Computed values

| formula | symmetry | observed | theory | result |
|---|---|---|---|---|
| Be2SiO4 (beryllium orthosilicate) | Pmn21 | Be2SiO4 (R-3): band gap 8.5 eV (single crystal, 300 K, estimate from VUV reflection and luminescence excitation spectra) | HSE | computed E_gap 8.12 eV |
| Ag2In2Mo9S11 | C2/c | - | HSE | ΔHf -0.65 eV per atom |
| CsNaCaI3Br | Cmc21 | - | a fit to the RPA's screening (on r2SCAN's bands) | screening wavenumber 1.14 Å⁻¹ |
| PdBi2 | I4/mcm | - | r2SCAN+rVV10 | bulk modulus 87 GPa |